First-principles data

formula	symmetry	system	lab value	method	mean atomic volume [Å^3/atom]
MoW3	R-3m	-	-	PET-MAD-S 1.6 (machine-learned potential)	16
HfNiSi2	Pmn21	-0.75% strain applied along the [100] axis	-	DFT-PBE	14
BN	Fmm2	+0.75% (010) biaxial strain	unstrained BN (F-43m): volume = 5.91 Å³/atom (diffraction)	rev-vdW-DF2	9
zinc-blende SZn	-	-	volume = 20.51 Å³/atom (diffraction)	DFT-PBEsol	19
As4SbTaZn2	Pmm2	-	-	DFT-PBEsol	25
CoFeNi	P3m1	-	-	EAM (force field)	11
Ga3InO6	Cm	-2.4% (100) biaxial strain	-	DFT-PBEsol	11
In2O3	Pbca	-	In2O3 (R-3c): volume = 12.61 Å³/atom (diffraction)	DFT-PBE	13
B2 AuCd	Pm-3m	-	volume = 18.30 Å³/atom (diffraction)	SevenNet-l3i5 (machine-learned potential)	20
Cd6S3Se2Te	P3m1	-0.75% (0001) biaxial strain	-	Stillinger-Weber (force field)	27
B8FeW	C2/m	-	-	DFT-PBE	8
Ba2TiRuO6	Fm-3m	-	-	RPBE	13
GeSi2	Cm	-1% strain applied along the [100] axis	-	GFN1-xTB (tight binding)	23
NbSSe	P-6m2	-	-	PBE+D3(BJ)	19
B3 AlSb	-	-1% strain applied along the [111] axis	unstrained AlSb (F-43m): volume = 28.86 Å³/atom (diffraction)	DFT (LDA)	28
Ba2O6TiZr	P4/mmm	at 6 gigapascals	-	CHGNet 0.3.0 (machine-learned potential)	14